First-principles data

Co2NiPt (space group I4/mmm), (100)-plane biaxial strain: -2%
functional: rMS-RPBEl
calculated band gap: 0.00 eV

B4FeMn2Re (space group Pm)
functional: PBEsol+DMFT
calculated band gap: 0.00 eV

ordered GaTe0.5Se0.5 (space group R3m), (0001)-plane biaxial strain: +1.5%
functional: TASK
calculated band gap: 1.37 eV
experimental value: GaTe0.5Se0.5 (alloy, monoclinic, C2/m): band gap 1.8 eV (nanostructure, photoluminescence)

S2Sr3Te (space group P-3m1), using the Ba3S2Te cell parameters
functional: SOGGA11-X
calculated band gap: 4.25 eV